Simulation summary

Q: What does r2SCAN+D4 give for Sb substituting for Te (site 2 of 3) in Cd6SSe2Te3 (Cm) (11.1% Sb)?
A: The computed largest spacing between adjacent energy levels near the Fermi level is 0.528 eV and the computed HOMO-LUMO gap is 0.000 eV.

Q: What does HSE give for MoN2 (molybdenum dinitride) (P-6m2, no. 187)?
A: The computed largest spacing between adjacent energy levels near the Fermi level is 1.301 eV and the computed HOMO-LUMO gap is 1.301 eV.

Q: What does SCAN0 give for a neutral vacant Rb site (Va_Rb) (next to 1 Au and 5 I) in AuRb3I2 (I4/mmm, no. 139) (supercell size: 30 atoms)?
A: The computed largest spacing between adjacent energy levels near the Fermi level is 3.136 eV, the total spin magnetic moment of the cell is 1 μB and the maximum site-projected spin moment is 0.392 μB.

Q: What does PBE0-1/3 give for a Pb atom occupying a Bi lattice site (Pb_Bi) (site 2 of 3) in Bi3AgO4Br2 (Amm2, no. 38) (1 in every 9 substituted)?
A: The computed largest spacing between adjacent energy levels near the Fermi level is 3.518 eV, the computed HOMO-LUMO gap is 3.518 eV, the total spin magnetic moment of the cell is 1 μB and the maximum site-projected spin moment is 0.488 μB.

Q: What does evGW@r2SCAN give for an Ir atom occupying a Ca lattice site (Ir_Ca) in V2CaO5 (P2_1/m, no. 11) (1 in every 4 substituted)?
A: The computed largest spacing between adjacent energy levels near the Fermi level is 1.904 eV and the computed HOMO-LUMO gap is 1.904 eV.

Task: estimate the HSE result for a neutral Ca-on-Y antisite defect (Ca_Y) in AgYCaS3 (P2_1/m, no. 11) (supercell size: 24 atoms).
Answer: computed largest spacing between adjacent energy levels near the Fermi level 1.773 eV and computed HOMO-LUMO gap 0.000 eV

Q: What does HSE give for a neutral O interstitial in Sr2ScRuO6 (R-3) (30-atom cell) (remark: not the ground state)?
A: The computed largest spacing between adjacent energy levels near the Fermi level is 1.960 eV, the computed HOMO-LUMO gap is 1.960 eV, the total spin magnetic moment of the cell is 9 μB and the maximum site-projected spin moment is 1.826 μB.

Task: estimate the HSE result for RuSi7Ge8 (Cm, no. 8) (closely spaced impurity pair).
Answer: computed largest spacing between adjacent energy levels near the Fermi level 0.413 eV and computed HOMO-LUMO gap 0.413 eV

Task: estimate the HSE result for a Nb atom occupying a Zr lattice site (Nb_Zr) in a sheet of ZrHf2S4Se2 (1 in every 4 substituted) (remark: doubtful).
Answer: computed largest spacing between adjacent energy levels near the Fermi level 1.054 eV

Task: estimate the GGA-PBEsol result for a N atom occupying a P lattice site (N_P) in chalcopyrite cadmium germanium phosphide (I-42d, no. 122) (1 in every 16 substituted).
Answer: computed largest spacing between adjacent energy levels near the Fermi level 0.534 eV and computed HOMO-LUMO gap 0.534 eV
Measurements on undoped CdGeP2 (I-42d) find a band gap of 1.8 eV.

Q: What does r2SCAN0 give for a neutral Ge-on-Ti antisite (site 1 of 2) in Ti3Pt3Ge2Si (Imm2) (36-atom cell)?
A: The computed largest spacing between adjacent energy levels near the Fermi level is 1.585 eV and the computed HOMO-LUMO gap is 1.585 eV.

Task: estimate the HSE result for a Co atom occupying an Al lattice site (Co_Al) in orthorhombic perovskite scandium aluminate (1 in every 8 substituted).
Answer: computed largest spacing between adjacent energy levels near the Fermi level 4.874 eV and computed HOMO-LUMO gap 4.874 eV

Task: estimate the DD-r2SCANH result for Nb substituting for V in V2CdCl6 (C2/m) (1 in 6) (remark: not the ground state; doubtful: the cells may be in different spin or electronic states, so their differences needn't come from the stated change).
Answer: computed largest spacing between adjacent energy levels near the Fermi level 3.623 eV, computed HOMO-LUMO gap 3.623 eV and total spin magnetic moment of the cell 12 μB

Q: What does r²SCAN give for a neutral vacant Cl site (Va_Cl) in CsClF2 (R-3m, no. 166) (supercell size: 32 atoms)?
A: The computed largest spacing between adjacent energy levels near the Fermi level is 4.192 eV and the computed HOMO-LUMO gap is 0.000 eV.

Q: What does HSE give for ThNa2F6 (P321, no. 150)?
A: The computed largest spacing between adjacent energy levels near the Fermi level is 9.023 eV and the computed HOMO-LUMO gap is 9.023 eV.

Task: estimate the WC result for Mg2HfSnO6 (R3).
Answer: computed largest spacing between adjacent energy levels near the Fermi level 3.838 eV and computed HOMO-LUMO gap 3.838 eV

Task: estimate the HSE result for a neutral vacant Tl site (Va_Tl) (site 3 of 3) in TiTl3OF5 (P1, no. 1) (supercell size: 30 atoms).
Answer: computed largest spacing between adjacent energy levels near the Fermi level 2.703 eV, computed HOMO-LUMO gap 1.591 eV, total spin magnetic moment of the cell 1 μB and maximum site-projected spin moment 0.253 μB

Q: What does optB88-vdW give for P2WO8 (C2/m, no. 12)?
A: The computed largest spacing between adjacent energy levels near the Fermi level is 2.029 eV and the computed HOMO-LUMO gap is 2.029 eV.

Task: estimate the HSE result for a Br atom occupying a S lattice site (Br_S) in GaAuS2 (R-3m, no. 166) (12.5% Br doping).
Answer: computed largest spacing between adjacent energy levels near the Fermi level 0.778 eV and computed HOMO-LUMO gap 0.000 eV

Q: What does HSE give for Mg4RbSb3 (P4/mmm, no. 123)?
A: The computed largest spacing between adjacent energy levels near the Fermi level is 1.339 eV and the computed HOMO-LUMO gap is 1.339 eV.

Q: What does r²SCAN give for Cl substituting for Si (site 1 of 3) in orthorhombic BaSi2 (Pnma) (3.12% Cl)?
A: The computed largest spacing between adjacent energy levels near the Fermi level is 0.546 eV and the computed HOMO-LUMO gap is 0.546 eV.
Measurements on undoped BaSi2 (Pnma) find a band gap of 1.24 eV (diffuse reflectance).

Task: estimate the r2SCANh result for a Ti atom occupying an In lattice site (Ti_In) (site 8 of 8) in In8As5Sb3 (Pm, no. 6) (1 in every 16 substituted) (remark: doubtful: the cell isn't fully relaxed).
Answer: computed largest spacing between adjacent energy levels near the Fermi level 0.290 eV, computed HOMO-LUMO gap 0.290 eV, total spin magnetic moment of the cell 1 μB and maximum site-projected spin moment 0.917 μB

Q: What does rSCAN give for a neutral vacant Cr site (Va_Cr) in CrYO4F (C2/m, no. 12) (supercell size: 28 atoms)?
A: The computed largest spacing between adjacent energy levels near the Fermi level is 1.571 eV and the computed HOMO-LUMO gap is 0.362 eV.

Task: estimate the HISS result for SrTa2O6 (strontium metatantalate) (P4/mmm, no. 123).
Answer: computed largest spacing between adjacent energy levels near the Fermi level 4.457 eV and computed HOMO-LUMO gap 4.457 eV
Experiment gives SrTa2O6 (orthorhombic, Pnma) a band gap of 4.4 eV.

Q: What does HSE give for Al5GaP6 (P-4m2, no. 115)?
A: The computed largest spacing between adjacent energy levels near the Fermi level is 2.284 eV and the computed HOMO-LUMO gap is 2.284 eV.

Task: estimate the r²SCAN result for a Sn atom occupying a Ga lattice site (Sn_Ga) (site 3 of 4) in Ga2PAs (P1, no. 1) (+2% biaxial strain in the (010) plane (cubic {110}), 1 in 16 substituted).
Answer: computed largest spacing between adjacent energy levels near the Fermi level 1.123 eV and computed HOMO-LUMO gap 0.000 eV
Experiment gives undoped Ga2PAs (alloy, F-43m) a band gap of 2.0 eV (300 K).

Q: What does HSE give for Cu substituting for Pd in SrPdBi2O6 (R3) (1 in 4) (remark: doubtful)?
A: The computed largest spacing between adjacent energy levels near the Fermi level is 0.998 eV.

Q: What does HSE give for a Si atom occupying an As lattice site (Si_As) in MgCaK2As2 (P-4m2, no. 115) (1 in every 8 substituted)?
A: The computed largest spacing between adjacent energy levels near the Fermi level is 0.918 eV, the computed HOMO-LUMO gap is 0.918 eV, the total spin magnetic moment of the cell is 1 μB and the maximum site-projected spin moment is 0.214 μB.

Q: What does HSE12s give for a Bi atom occupying a Mn lattice site (Bi_Mn) in kieserite-type H2MnSeO5 (1 in every 4 substituted) (remark: not the ground state; doubtful)?
A: The computed largest spacing between adjacent energy levels near the Fermi level is 2.287 eV.

Q: What does DD-RSH-CAM give for Zn5HgMg2S8 (P3m1, no. 156)?
A: The computed largest spacing between adjacent energy levels near the Fermi level is 2.734 eV and the computed HOMO-LUMO gap is 2.734 eV.

Task: estimate the r²SCAN result for Mo3WS7Se (Cm, no. 8).
Answer: computed largest spacing between adjacent energy levels near the Fermi level 0.983 eV and computed HOMO-LUMO gap 0.983 eV

Q: What does GGA-PBEsol give for Zn substituting for Zr in Ruddlesden-Popper Ba2ZrO4 (I4/mmm) (1 in 5)?
A: The computed largest spacing between adjacent energy levels near the Fermi level is 3.331 eV and the computed HOMO-LUMO gap is 0.000 eV.